{"formula": "rhombohedral AlGa₂In₂N₅", "sg": "R-3m, #166", "xc": "GGA-PBEsol", "computed band gap [eV]": 0.90}
{"formula": "hexagonal Co₆MgP₄", "sg": "P-6m2, #187", "xc": "SCAN", "near-Fermi-level density of states (DOS, window half-width ≈ 0.4 eV) [states/eV per atom]": 0.540}
{"formula": "GeHfO4", "sg": "P21", "xc": "GGA-PBE", "electron effective mass m* [m₀]": 0.69}
{"formula": "monoclinic Ge₈SSe₃Te₄", "sg": "C2/m, #12", "xc": "HSE06@PBE", "computed lowest direct bandgap [eV]": 0.390}
{"formula": "rhombohedral Fe₃RuSi₄", "sg": "R3, #146", "case": "(0001) in-plane biaxial strain of +1%", "xc": "GGA-PBE", "remark": "doubtful: the gap is so narrow that the bands may be crossed or inverted", "computed lowest direct bandgap [eV]": 0.182}
{"formula": "wurtzite CdTe", "sg": "P63mc", "xc": "Stillinger-Weber (force field)", "volume [Å^3/atom]": 34.0, "observed": "CdTe (F-43m): volume = 34.01 Å³/atom (diffraction)"}
{"formula": "CeGa2", "sg": "P6/mmm", "xc": "rSCAN", "remark": "doubtful: it includes the strain energy of another functional's geometry", "formation energy [eV/atom]": -0.67, "observed": "formation enthalpy = -0.7369 eV/atom (high-temperature direct synthesis calorimetry)"}
{"formula": "W4Mo3N7", "sg": "P-6m2", "case": "P-6m2 order with 14% unlike pairs", "xc": "GGA-PBEsol", "near-Fermi-level density of states (DOS, window half-width ≈ 0.4 eV) [states/eV per atom]": 0.519, "E − E(P-6m2 order, 21% unlike pairs) [meV atom⁻¹]": 3.819}